Computed values

* tetragonal Ag1 Bi1 Cu1 (I4/mmm), under uniaxial strain of +1.2% in the [100] direction: DFT-LDA volume 19.2 Å³/atom
* orthorhombic Cs3 O4 Sb1 (Imm2): MACE-MPA-0+D3(BJ) (machine-learned potential) volume 26.7 Å³/atom
* tetragonal Ag1 Al6 Sn1 (P4/mmm): DFT (PBEsol) volume 17.6 Å³/atom
* orthorhombic Cl1 P1 Pb1 Sr1 (Pmm2): rVV10 volume 38.8 Å³/atom
* rhombohedral In8 Pt6 Si1 (R-3): HSE06 hybrid DFT volume 19.4 Å³/atom
* tetragonal Ag2 Ca1 Se4 Sn1 (I-42m): DFT-LDA volume 27.9 Å³/atom
* monoclinic Mo3 Ta4 (C2/m), (001)-plane biaxial strain: +1%: SOGGA11 volume 17.3 Å³/atom
* monoclinic Br4 Cl2 K2 Nb1 (C2/m), at 0.5 gigapascals: r2SCAN meta-GGA volume 29.4 Å³/atom
* LuAuP2 (P4/nmm): MACE-MPA-0 (machine-learned potential) volume 18.0 Å³/atom
* pyrochlore lanthanum zirconate, (001)-plane biaxial strain: -1%: CHGNet 0.3.0 (machine-learned potential) volume 14.5 Å³/atom; vs measured: unstrained La2Zr2O7 (Fd-3m): volume = 14.35 Å³/atom (diffraction)
* tetragonal Cl2 Rb1 (I4/mmm), (110)-plane biaxial strain: -1.5%: r2SCAN+D3(BJ) volume 32.7 Å³/atom
* tetragonal Ga2 Hf1 Pd9 (P4/mmm): BEEF-vdW volume 15.8 Å³/atom
* monoclinic K1 O8 P3 (C2/m): HSE06 hybrid DFT volume 12.5 Å³/atom
* rhombohedral Ca1 Cl6 Hf1 (R-3): HSE06 hybrid DFT volume 27.9 Å³/atom
* TaMo3Te8 (Imm2): r2SCAN+rVV10 volume 26.1 Å³/atom
* tetragonal Au2 La1 Zn2 (I4/mmm): MACE-MPA-0 (machine-learned potential) volume 21.2 Å³/atom